Calculated properties

When the (001) facet of MgLa3Al (Cmcm) (film thickness 8.2 Å) is calculated with BLYP, the work function Φ is 2.0 eV.
We ran r2SCAN+D3(BJ) on the (110) facet of MnP-type iridium monosilicide (film thickness 8.4 Å) and found that its work function Φ is 4.9 eV. Experimentally, IrSi (Pnma) has a work function of 5.08 eV (photoemission in UHV).
We ran HSE03 on the (100) facet of Ta3Ge2 (P4/mbm) (film thickness 3.4 Å) and found that its work function Φ is 4.4 eV.
We ran MS-B86bl on the (11-20) surface of Bi2Sb2Te3 (R-3m) (10.9 Å film) and found that its work function Φ is 4.3 eV.
We ran BEEF-vdW on the (001) facet of ScZr2Bi (Cmcm) (film thickness 8.5 Å) and found that its work function Φ is 3.8 eV.
We ran AM05 on the (10-10) surface of Mg3CuAl3Ge2 (P-62m) (5.8 Å film) (remark: doubtful) and found that its work function Φ is 3.8 eV.
We ran DFT-PBEsol on the (110) facet of ordered CoGa0.8Al0.2 (P4/mmm) (film thickness 6.0 Å) and found that its work function Φ is 4.9 eV.
When the (110) facet of WAu (Pm-3m) (film thickness 13.6 Å) is calculated with optB88-vdW, the work function Φ is 5.0 eV.
When the (010) facet of Ti2RuCoSi2 (Pmn2_1) (film thickness 12.2 Å) is calculated with DFT-r2SCAN, the work function Φ is 4.8 eV.
We ran DFT-r2SCAN on the (010) facet of Zr2Ta3Si4 (P2_1/c) (film thickness 6.8 Å) and found that its work function Φ is 3.6 eV.
When the (100) surface of ZrMn2B2 (I4/mmm) (11.8 Å film) is calculated with DFT-HSE06, the work function Φ is 4.0 eV.
When the (100) surface of YbAu3 (Pmmn) (4.9 Å film) is calculated with BEEF-vdW, the work function Φ is 4.5 eV.
When the (0001) facet of Co3Ga2Al2 (R-3m) (film thickness 12.8 Å) is calculated with DFT (LDA), the work function Φ is 5.0 eV.
When the (001) facet of Sn3AsTe2 (C2/m) (film thickness 19.7 Å) is calculated with DFT-r2SCAN, the work function Φ is 4.7 eV.
When the (11-20) facet of Ti2VC (P6_3/mmc) (film thickness 4.4 Å) is calculated with r2SCAN+rVV10, the work function Φ is 3.5 eV.
When the (110) facet of BeOsSi (I4mm) (film thickness 10.5 Å) is calculated with DFT-PBEsol, the work function Φ is 4.7 eV.
We ran DFT (LDA) on the (0001) surface of TaSn2 (P6222) (12.3 Å film) and found that its work function Φ is 4.5 eV.
We ran DFT-HSE06 on a neutral Ta-on-Zr antisite (site 1 of 2) in a sheet of Zr2TaSnSe8 (36-atom cell) and found that its work function Φ is 5.4 eV.
We ran HSE03 on the (11-20) facet of Ni2CuAl2 (R3m) (film thickness 8.0 Å) and found that its work function Φ is 4.3 eV.
We ran DFT (LDA) on the (110) facet of Rb2IrO2F4 (C2/m) (film thickness 15.5 Å) and found that its work function Φ is 4.0 eV.
We ran DFT-r2SCAN on the (001) facet of CrIr2 (Cmcm) (film thickness 8.5 Å) and found that its work function Φ is 5.2 eV.
We ran DFT-HSE06 on a (11-20) film of In2CoNiSb2 (about 9 Å thick ({110} on the underlying cubic axes)) and found that its work function Φ is 4.6 eV.
When the (001) surface of CrPd3Au (C2/c) (6.8 Å film) is calculated with DFT-PBEsol (remark: not the ground state), the work function Φ is 5.1 eV.
We ran HISS on the (110) surface of MgHfCuZn (F-43m) (9.0 Å film) and found that its work function Φ is 4.2 eV.
When the (11-20) surface of Ti (R-3m) (7.2 Å film) is calculated with DFT-PBEsol, the work function Φ is 3.4 eV. Measurements on Ti (P63/mmc) find a work function of 4.33 eV.
We ran r2SCAN+D3(BJ) on the (11-20) facet of Ti3VCN3 (R3m) (film thickness 7.4 Å) and found that its work function Φ is 3.3 eV.
When the (001) facet of B20 PtAl (film thickness 9.7 Å) is calculated with optB86b-vdW, the work function Φ is 4.7 eV.
We ran DFT-r2SCAN on the (11-20) surface of RuNi2Cu (P-6m2) (5.1 Å film) (remark: doubtful) and found that its work function Φ is 4.4 eV.
When the (001) facet of TaPt2 (Immm) (film thickness 12.7 Å) is calculated with vdW-DF-cx, the work function Φ is 5.0 eV.
We ran DFT-PBEsol on the (010) surface of CaSn4Se6 (Cmm2) (8.8 Å film) and found that its work function Φ is 5.1 eV.
When the (110) facet of Ti4Al5 (I4/mmm) (film thickness 18.3 Å) is calculated with DFT-HSE06, the work function Φ is 4.5 eV.
When the (100) facet of SrAu5Ga (I-4m2) (film thickness 10.7 Å) is calculated with DFT-r2SCAN, the work function Φ is 4.6 eV.